Calculated properties

Within mBJ, Pd3P2S8 (space group No. 164) is found to have a computed max. energy gap near E_F of 1.804 eV and a computed energy separation between the highest filled and lowest empty states of 1.804 eV. As measured, it has a band gap of 2.2 eV. Within mBJ, a Cu substitutional on Mg in ordered Mg0.5Zn0.5O (space group No. 166) (biaxial ε_∥ = -1.6% in (0001) ({111} in cubic indices), 1/7 substitution) is found to have a computed max. energy gap near E_F of 2.002 eV and a computed energy separation between the highest filled and lowest empty states of 0.000 eV. When Mg0.5Zn0.5O (alloy) is measured, the band gap is 4.5 eV (film).